Simulation summary

CsCl-type LaMg; AM05; lattice parameter a: 3.922 Å [measured: a = 3.97 Å (CsCl type)]
L12 Cu3Au; PBE0; lattice parameter a: 3.770 Å [measured: a = 3.749 Å (Cu3Au I, single crystal, 298 K, X-ray diffraction)]
1T-platinum(IV) sulfide; OFR2; lattice parameter a: 3.550 Å; lattice constant c: 5.289 Å [measured: a = 3.54, c = 5.02 Å (CdI2 type (C6))]
LiZnP (lithium zinc phosphide) (F-43m); LAK; lattice parameter a: 5.766 Å [measured: a = 5.751 Å (powder, X-ray diffraction)]
Ba4B11O20F (Cmc21); HSE; lattice parameter a: 18.883 Å; b lattice parameter: 10.774 Å; lattice constant c: 8.671 Å [measured: a = 18.811, b = 10.715, c = 8.603 Å (296 K, diffraction, on the paper's own axes)]
TlHgCl3 (Pnma); revPBE+D3 (remark: D3 may have made this false); lattice parameter a: 9.373 Å; b lattice parameter: 4.425 Å; lattice constant c: 14.874 Å [measured: a = 9.16, b = 4.355, c = 14.04 Å (powder X-ray diffraction, on the paper's own axes)]
chalcopyrite CdSnAs2 (I-42d); optB86b-vdW; lattice parameter a: 6.155 Å; lattice constant c: 12.070 Å [measured: a = 6.092 Å (chalcopyrite, X-ray diffraction)]
Pt2Al3 (P-3m1); AM05; lattice parameter a: 4.202 Å; lattice constant c: 5.176 Å [measured: a = 4.207, c = 5.173 Å (Ni2Al3 type, powder XRD with LaB6 standard)]
La2O2(SO4) (lanthanum oxysulphate) (C2/c); MS2; lattice parameter a: 14.373 Å; b lattice parameter: 4.265 Å; lattice constant c: 8.356 Å; β: 107.01 deg [measured: a = 14.349, b = 4.285, c = 8.386 Å (powder, neutron and X-ray diffraction, on the paper's own axes)]
BaHgSe2 (Pmc2_1); BLYP; lattice parameter a: 4.532 Å; b lattice parameter: 15.580 Å; lattice constant c: 7.914 Å [measured: a = 4.358, b = 14.881, c = 7.59 Å (153 K, diffraction, on the paper's own axes)]
half-Heusler zirconium nickel stannide (F-43m); revPBE; lattice parameter a: 6.183 Å [measured: a = 6.109 Å (neutron powder diffraction)]
CrP4 (chromium tetraphosphide) (C2/c); r²SCAN+rVV10; lattice parameter a: 5.179 Å; b lattice parameter: 10.811 Å; lattice constant c: 5.880 Å; β: 111.05 deg [measured: a = 5.192, b = 10.761, c = 5.77 Å (powder X-ray diffraction, on the paper's own axes)]
cubic potassium tantalum oxide; optB86b-vdW; lattice parameter a: 4.002 Å [measured: a = 3.99 Å (cubic perovskite, 298 K)]
Ga2Sn2S5 (Pna2_1); BEEF-vdW; lattice parameter a: 12.811 Å; b lattice parameter: 6.436 Å; lattice constant c: 11.166 Å [measured: a = 12.41, b = 6.22, c = 10.88 Å (diffraction, on the paper's own axes)]
BaV2O5(SeO3) (Pnma); GGA-PBEsol; lattice parameter a: 13.944 Å; b lattice parameter: 5.352 Å; lattice constant c: 8.962 Å [measured: a = 13.929, b = 5.379, c = 8.985 Å (296 K, diffraction, on the paper's own axes)]
InI (Cmcm); rVV10; lattice parameter a: 4.828 Å; b lattice parameter: 12.949 Å; lattice constant c: 4.909 Å [measured: a = 4.763, b = 12.781, c = 4.909 Å (diffraction, on the paper's own axes)]